Calculated properties

- Ag1 C2 K1 (No. 123): DFT (r2SCAN) density 2.96 g/cm³, energy above competing phases 345 meV/atom, cohesive energy 4.42 eV/atom
- TaH (tantalum monohydride) (No. 152): DFT (r2SCAN) lowest optical vibration 129 cm⁻¹, highest vibration at Γ, without the longitudinal shift 1399 cm⁻¹, frequency of H with the other atoms held 1271 cm⁻¹
- CaMgSn2O6 (R3), carriers: electrons: a model fitted to full electron-phonon transport (PBEsol, on bands fitted to HSE06's) best power factor with electrons, as a mean over directions, by a model fitted to full matrix elements 4.2 μW/(cm K²)
- Al1 Cl1 Se1 (No. 62): a fit to the RPA's screening (on r²SCAN's bands) inverse range of the screening 1.20 Å⁻¹
- Cd1 Na2 O4 Sn1 (No. 10): a fit to the RPA's screening (on r²SCAN's bands) inverse range of the screening 1.38 Å⁻¹
- antiperovskite Sc3SnC: PBEsol with the coupling to phonons Sommerfeld coefficient γ 7.07 mJ/(mol K²)
- Br6 Ca1 Mg2 (No. 162): r²SCAN+rVV10 volume 28.5 Å³/atom
- Ac2 La4 O6 Te3 (No. 139): DFT (r2SCAN) formation energy -3.29 eV/atom
- PbCN2 (lead carbodiimide) (No. 12): a fit to the RPA's screening (on r²SCAN's bands) inverse range of the screening 1.24 Å⁻¹
- I1 La2 Ni2 (No. 194): r²SCAN+rVV10 volume 25.6 Å³/atom
- TlI-type thallous bromide: the Wannier-Mott model (on r²SCAN's masses and permittivity) radius of the exciton by the Wannier-Mott model 16.8 Å, binding energy of the exciton by the Wannier-Mott model 0.080 eV
- Hg1 I1 O3 (No. 2), window: 120 230: r²SCAN+rVV10 strongest Raman line between 120 and 230 cm⁻¹ 143 cm⁻¹, scattering efficiency of the strongest Raman line between 120 and 230 cm⁻¹ 183.2 10⁻⁹ per cm and steradian, scattering efficiency of all the Raman lines between 120 and 230 cm⁻¹, longitudinal ones aside 470.5 10⁻⁹ per cm and steradian, share of the strongest Raman line between 120 and 230 cm⁻¹ in the area of all above 50 cm⁻¹, longitudinal ones aside 4 %, highest vibration at Γ, without the longitudinal shift 807 cm⁻¹
- O13 Th5 Y2 (No. 160): Boltzmann equation in r²SCAN share of the lattice thermal conductivity that is tunnelling between modes at 300 K by the Boltzmann equation in r2SCAN 22 %, mean lattice thermal conductivity at 300 K by the Boltzmann equation in r2SCAN 3.75 W/(m K), ratio of the lattice thermal conductivity in r2SCAN at 300 K in the best direction to that in the worst 2.1, lattice thermal conductivity in r2SCAN at 300 K in the worst direction 2.14 W/(m K), mean width of the phonons, as a share of their frequency, in r2SCAN at 300 K 3.0 %
- As2 Ga2 Mg1 S2 Se2 (No. 164): optB86b-vdW formation energy -0.60 eV/atom
- SmTaC2 (R-3m): PBEsol, Reuss's bound at 300 K Reuss bulk modulus at 300 K by PBEsol 209 GPa
- Zr2CS MAX phase (P63/mmc): PBEsol, fully quasi-harmonic mean linear thermal expansion at 300 K in the full quasi-harmonic approximation by PBEsol 6.5 10⁻⁶/K; vs lab value: linear thermal expansion coefficient 8.8 10⁻⁶/K (211 MAX phase, polycrystal, dilatometry)
- Br2 Pb3 Sb2 Se5 (No. 164): HSE06+D3 net magnetic moment 0.00 μB/atom
- Cs1 Cu3 O2 (No. 164): the Bethe-Salpeter equation (on r²SCAN's bands) binding energy of the lowest singlet exciton by the Bethe-Salpeter equation 0.489 eV, height of the first bright exciton above the lowest singlet 123 meV, total oscillator strength of the first bright exciton 2.08 per nm³, best-polarised oscillator strength of the first bright exciton 3.1 per nm³, height of the lowest singlet exciton above the lowest triplet 252.8 meV
- Hf1 N3 Y2 (No. 71): PBEsol with the coupling to phonons Sommerfeld coefficient γ 3.43 mJ/(mol K²)
- Ga2Se3 (digallium triselenide) (No. 160): r²SCAN+rVV10 net magnetic moment 0.00 μB/atom
- Ra1 Sn3 (No. 194): DFT (r2SCAN) volume 34.2 Å³/atom
- beta-indium(II) selenide: hybrid DFT (HSE06) calculated least direct gap 1.20 eV; vs lab value: band gap 1.34 eV (12 K, photoluminescence)
- P2SBr2 (P2/c): r²SCAN+D4 density 2.58 g/cm³, energy above competing phases 51 meV/atom
- CdGeN2 (cadmium germanium nitride) (No. 122): hybrid DFT (HSE06) formation energy 0.02 eV/atom
- Ag1 Al2 As1 Se2 (No. 119): r²SCAN+rVV10 net magnetic moment 0.00 μB/atom
- As7 Ga5 I2 Sn2 (No. 44): hybrid DFT (HSE06) calculated least direct gap 1.62 eV
- Li2 Rb2 Te4 Zr1 (No. 132): DFT (r2SCAN) formation energy -1.22 eV/atom
- RbInTe2 (I4/mcm): r²SCAN+rVV10 density 5.24 g/cm³, energy above competing phases -83 meV/atom, cohesive energy 3.00 eV/atom
- Ba1 Pb3 S4 (No. 139): r²SCAN+rVV10 density 6.61 g/cm³, energy above competing phases 12 meV/atom, cohesive energy 4.07 eV/atom
- Br6 Cs4 Mg1 (No. 167): DD-r²SCANH with spin-orbit coupling calculated band gap 6.76 eV
- H1 K2 Nb1 O4 (No. 9): DFT (r2SCAN) formation energy -2.30 eV/atom
- Al2 Rh3 Zn1 (No. 123): DFT (r2SCAN) volume 13.2 Å³/atom